{"formula": "MgZnO2", "sg": "R3m", "case": "+1% biaxial strain in the (0001) plane", "xc": "DFT (PBE)", "low-frequency dielectric constant": 8}
{"formula": "hexagonal gallium(III) nitride", "sg": "P63/mmc", "experimental value": "GaN (wurtzite, P63mc): static permittivity = 8.9 (298 K)", "xc": "RPBE", "remark": "doubtful", "low-frequency dielectric constant": 91}
{"formula": "rhombohedral tricalcium tungstate", "sg": "R-3", "experimental value": "Ca3WO6 (P21/c): static permittivity = 15.3 (polycrystal, microwave dielectric measurement)", "xc": "DFT (PBEsol)", "low-frequency dielectric constant": 14}
{"formula": "trigonal CdZnTe2", "sg": "P3m1", "xc": "DFT (PBE)", "remark": "doubtful", "low-frequency dielectric constant": 12}
{"formula": "Li2ZrTeO6", "sg": "R3", "case": "+0.8% biaxial strain in the (0001) plane", "xc": "DFT (PBE)", "low-frequency dielectric constant": 24}
{"formula": "rhombohedral NaBiZr2O6", "sg": "R3", "case": "biaxially strained by -1% in the (10-10) plane", "xc": "r2SCAN meta-GGA", "low-frequency dielectric constant": 33}
{"formula": "trigonal ScGaN2", "sg": "P3m1", "xc": "DFT (PBEsol)", "low-frequency dielectric constant": 13}
{"formula": "α-caesium chloride", "sg": "Pm-3m", "experimental value": "static permittivity = 7.2", "xc": "DFT-LDA", "low-frequency dielectric constant": 7}
{"formula": "Sc2InAlN4", "sg": "P2/m", "case": "-0.5% biaxial strain in the (001) plane", "xc": "DFT-LDA", "low-frequency dielectric constant": 46}
{"formula": "alpha-beryllium dibromide", "case": "uniaxial [001] strain of +1.5%", "xc": "PBE+D3(BJ)", "low-frequency dielectric constant": 4}
{"formula": "monoclinic Sc2NbSbO8", "sg": "Cm", "xc": "DFT (PBEsol)", "low-frequency dielectric constant": 21}
{"formula": "trigonal MgZn3O4", "sg": "P3m1", "case": "uniaxial [0001] strain of -2%", "xc": "DFT (PBE)", "remark": "doubtful", "low-frequency dielectric constant": 9}